SOGGA predicts that Pb4SnSe2Te3 (100) (space group Imm2, #44) (8.9 Å film) has an electron affinity of 3.81 eV.
PBEsol predicts that Ba2BiI (space group R-3m, #166) (remark: without LO-TO splitting) has a top optical phonon of 102 cm⁻¹.
r2SCAN+D3(BJ) gives substitutional Cl on the S site (next to 1 Pt and 2 Sn) in Sn2PtS6 (space group C2/m, #12) (1 in 18) a lattice constant a of 13.19 Å, a lattice constant b of 3.624 Å, a lattice constant c of 8.449 Å, a mean distance from the doped site to its 3 nearest neighbours of 2.710 Å and a change in volume per atom of 0.927 %.
r²SCAN predicts that Ge substituting for As (site 1 of 5) in Ga3Al4P2As5 (space group R3m) (1 in 15) has a lattice constant a of 3.965 Å, a lattice constant c of 68.30 Å, a mean distance from the doped site to its 4 nearest neighbours of 2.425 Å and a change in volume per atom of 0.101 %.
PET-OMat-S (machine-learned potential) gives SrRhZn (space group Pnma, #62) an energy of formation of -0.34 eV per atom.
r²SCAN predicts that substitutional In on the Ga site in GaAl3P2Sb2 (space group Amm2, #38) (1 in 4) has a lattice constant a of 4.123 Å, a lattice constant b of 8.257 Å, a lattice constant c of 11.71 Å, a mean distance from the doped site to its 4 nearest neighbours of 2.666 Å and a change in volume per atom of 1.348 %.
PBEsol gives Ag5Se2S (100) (space group Imm2, #44) (10.9 Å film) a mean distance to the nearest neighbour of 2.493 Å, a distance between the film's outermost nuclei of 9.502 Å and a shortest distance between two atoms of 2.356 Å.
r2SCAN+D3(BJ) predicts that Mg substituting for Nb in 2H-NbSe2 (space group P63/mmc) (1 in 8) has a substitution energy of 1.73 eV.
HISS gives ThSi2 (10-11) (space group P6/mmm, #191) (10.7 Å film) a work function of 3.81 eV.
r²SCAN gives the neutral S vacancy (next to 2 Sn and 1 Ti) in a sheet of TiSn2TaS8 (36-atom cell) a height between the outermost atoms of 3.215 Å, a mean outward shift of the defect site's first shell of neighbours of 0.036 Å and a largest shift of a host atom of 0.468 Å.
HSE06 predicts that AgInGeO4 (100) (space group I-4, #82) (10.8 Å film) has a computed smallest direct gap of 2.295 eV.
r²SCAN gives Mg2C3 (001) (space group Pnnm, #58) (3.7 Å film) an ionization potential of 3.97 eV.
r²SCAN predicts that Zr2FePd9 (space group P4/mmm) has a lattice constant a of 3.965 Å and a lattice constant c of 11.82 Å.
HSE06 predicts that the neutral Ti vacancy in Ti6PdAu (space group Pm-3, #200) (32-atom cell) has a density of states within about 0.4 eV of the Fermi level of 0.794 states/eV per atom.
HSE06 gives a neutral native Rb interstitial in Rb2KCu3As2 (space group R-3m, #166) (32-atom cell, from the pure elements) (remark: doubtful: it includes the strain energy of another functional's geometry) a defect formation energy of 2.73 eV.
EV93 predicts that substitutional Zn on the Pd site in Pd3Au3Ga2 (space group P-62m, #189) (1 in 9) has a density of states within about 0.4 eV of the Fermi level of 0.371 states/eV per atom.
r2SCAN+rVV10 predicts that the neutral Be vacancy (site 2 of 4) in Be4CdZn3Te8 (space group P3m1, #156) (48-atom cell, from the pure elements) has a defect formation energy of 2.18 eV.
HSE06 predicts that Cu2GeS3 (100) (space group Imm2, #44) (5.6 Å film) has a computed band gap of 0.64 eV. Experimentally, bulk Cu2GeS3 (Cc) has a band gap of 1.59 eV (exciton photoluminescence).
PBEsol gives Ti2RhNiSb2 (11-20) (space group R3m, #160) (10.5 Å film) a work function of 4.36 eV.
r2SCAN+rVV10 gives AgCrTe2 (11-20) (space group R-3m, #166) (7.9 Å film) an electron affinity of 5.04 eV.
r2SCAN+rVV10 gives a 2D sheet of CoPtSe4 (space group P2/m, #10) (1 layer) a density of states within about 0.2 eV of the Fermi level of 0.629 states/eV per atom.
r²SCAN gives substitutional Ta on the Ti site in Ti4Ir7Si6 (space group Im-3m, #229) (1 in 8) a density of states within about 0.4 eV of the Fermi level of 0.771 states/eV per atom.
r²SCAN gives the neutral P vacancy in Ba2ScP2 (space group C2/c, #15) (30-atom cell) a largest shift of a host atom of 0.127 Å.
vdW-DF2 gives Nb substituting for Mo in CsVMo2O8 (space group P-3) (1 in 6) a net spin moment of the cell of 5 μB and a largest spin moment on one atom of 1.377 μB.
HISS gives Sr3CaSc2Ag8Ge6 (space group Fmm2, #42) a computed band gap of 0.00 eV.
PBEsol gives a neutral Cu vacancy in Co2NiCu (space group P3m1) (36-atom cell) a mean outward shift of the defect site's first shell of neighbours of -0.025 Å and a largest shift of a host atom of 0.039 Å.
PET-OMat-S (machine-learned potential) predicts that CuMoO4-III (space group P-1, #2) (remark: not the ground state) has a volume of 11.8 Å³ per atom. Experiment gives it a volume of 11.13 Å³/atom (diffraction).
LDA gives a 2D sheet of Sn3S4Se2 (space group R3, #146) (3 layers) (remark: doubtful) an electron affinity of 5.37 eV.
r²SCAN gives a slab model of the (110) surface of LaAgCu (about 8 Å thick (on the ordered crystal's own axes)) a density of states within about 0.2 eV of the Fermi level of 0.709 states/eV per atom.
r²SCAN predicts that the neutral In vacancy (site 4 of 6) in In6P2As3Sb (space group P3m1, #156) (36-atom cell) has a density of states within about 0.4 eV of the Fermi level of 0.344 states/eV per atom.
r2SCAN+rVV10 gives the (11-20) surface of BaCo2F6 (space group P-31m) (10.6 Å film) an electron affinity of 3.46 eV.
SevenNet-0 (machine-learned potential) predicts that LiSbO2 (space group P4/nmm) has a volume of 13.4 Å³ per atom.